Simulation summary

ordered AlSb₀.₂₅As₀.₇₅ in P-43m was studied in r2SCAN, where its calculated E_gap equals 1.1 eV.
Within PBE, substitutional gallium on the aluminum site (next to 8 Al, 1 Nb, 1 Ta and 2 Ti) in Al₉NbTaTi in Fmm2 (1 out of 27) is found to have an a-axis lattice constant of 5.442 Å, a lattice parameter b of 8.626 Å, a cell parameter along the c axis of 16.32 Å, a mean dopant–neighbour distance over the 12 closest atoms of 2.836 Å and a ΔV_atom/V_atom of 0.029 %.
A neutral nitrogen vacancy defect (next to 3 In and 3 Sc) in AlInScN₃ in P3m1 (supercell size: 24 atoms) was studied in PBE, where its total spin moment m_s of the cell equals 0.981 Bohr magnetons and its largest atomic spin magnetic moment equals 0.119 Bohr magnetons.
A neutral carbon vacancy defect (site 2 of 2) in ordered Ge₂.₅Si₀.₅C in P3m1 (relative to the pure elements, supercell of 32 atoms) was studied in PBE (remark: doubtful: it includes the strain energy of another functional's geometry), where its formation enthalpy equals -2.2 eV.
Substitutional chlorine on the selenium site (next to 3 Mo) in ordered W₀.₅Mo₀.₅Se₂ in P-6m2 (25% Cl doping) was studied in PBE+D3(BJ), where its calculated maximum bandgap in the neighbourhood of the Fermi energy equals 0.255 eV and its calculated electronic gap between occupied and empty levels equals 0.000 eV. In experiments on W0.5Mo0.5Se2 (monolayer, P63/mmc), the optical gap is 1.57 eV (monolayer, 300 K, photoluminescence).
Within PBE, AgTi₂ in I4/mmm is found to have a formation energy per atom of -0.1 eV atom⁻¹. Experimentally, it has a formation enthalpy of -6.901 kJ/mol (powder, direct synthesis calorimetry).
Zn₂HgCdSe₃S in Pm was studied in MACE-MPA-0+D3(BJ) (machine-learned potential), where its formation energy per atom equals -0.5 eV atom⁻¹.
In substituting for Cu in SnCuO2 in P4mm (1 in 8) was studied in r2SCAN, where its D(E) averaged from about 0.4 eV below to about 0.4 eV above E_F equals 0.230 states/eV per atom.
A slab cut parallel to the (110) plane of In₂CuAu₃ (thickness ~8 Å, Ga replacing the outermost In atoms) was studied in LDA, where its work function equals 5.0 eV.
A neutral nitrogen vacancy defect in beta-GaN (supercell size: 32 atoms) was studied in PBEsol, where its mean outward relaxation of the nearest neighbours around the defect equals -0.048 Å and its maximum displacement of a host atom from its unrelaxed position equals 0.048 Å.
Within PBE, InCa₂N in Cmcm is found to have an a-axis lattice constant of 3.510 Å, a lattice parameter b of 20.42 Å and a cell parameter along the c axis of 5.012 Å. In experiments on it, a = 3.532, b = 20.204, c = 4.969 Å (X-ray diffraction, on the paper's own axes).
Within PBEsol, SnIn₃Cu₂Au₂ in P3m1 is found to have a ρ_calc of 10.21 g/cm³, an average nearest-neighbor distance of 2.655 Å, an a-axis lattice constant of 4.209 Å, a cell parameter along the c axis of 10.44 Å, an average distance from Sn to its 6 nearest neighbors of 2.762 Å and an average distance from In to its 6 nearest neighbors of 2.760 Å.
a ZnBaAsF(100) slab in P4/nmm (film 8.4 angstroms in thickness) was studied in PBE, where its calculated E_gap equals 1.1 eV.
Within PET-OMat-S+D3(BJ) (machine-learned potential), a sheet of ZrSnS2Se2 in Pm (3 layers) is found to have an energy of cleavage of 0.4 J m⁻².
TiNbSi4 in F222 was studied in r2SCAN, where its D(E) averaged from about 0.2 eV below to about 0.2 eV above E_F equals 0.242 states/eV per atom.
Within rev-vdW-DF2, substitutional gallium on the germanium site in GeSb₂Se₂Te₂ in R3m (1 out of 4) is found to have an a-axis lattice constant of 4.146 Å, a cell parameter along the c axis of 39.67 Å, a mean dopant–neighbour distance over the 3 closest atoms of 2.668 Å and a ΔV_atom/V_atom of -0.571 %.
a Sn₂AuCu₂Ag(100) slab in I4mm (film 8.2 angstroms in thickness) was studied in PBEsol, where its work function equals 4.4 eV.
Within PBE, Si2CGe in Cm is found to have a mean atomic volume of 15 Å³/atom.
Within LDA, Pb₃Sn in P3m1 is found to have a ρ_calc of 8.148 g/cm³, an average nearest-neighbor distance of 2.892 Å, an a-axis lattice constant of 4.724 Å, a cell parameter along the c axis of 7.807 Å and an average distance from Pb to its 4 nearest neighbors of 2.912 Å.
Within PBE+D3(BJ), neutral interstitial lead in PbAl₅Ba₅ in P-6m2 (supercell size: 33 atoms) is found to have a D(E) averaged from about 0.4 eV below to about 0.4 eV above E_F of 0.454 states/eV per atom.
Within PBE, NiSb₂O₄ in P4₂/mbc (remark: not the ground state; doubtful: it includes the strain energy of another functional's geometry) is found to have a formation energy per atom of -0.9 eV atom⁻¹.
Neutral antisite gallium on the indium sublattice (site 1 of 2) in GaAlIn₂S₆ in R3 (relative to the pure elements, supercell of 30 atoms) was studied in PBEsol (remark: doubtful: it includes the strain energy of another functional's geometry), where its formation enthalpy equals 0.2 eV.
Within rev-vdW-DF2, substitutional titanium on the niobium site in hexagonal NbB₂ (+1.2% (0001) epitaxial strain, dopant fraction 1/8) (remark: doubtful: it includes the strain energy of another functional's geometry) is found to have a ΔE_sub of -1.1 eV.
Within BLYP, CdZn₂Mg₃O₆ in Pm is found to have a calculated E_gap of 1.3 eV.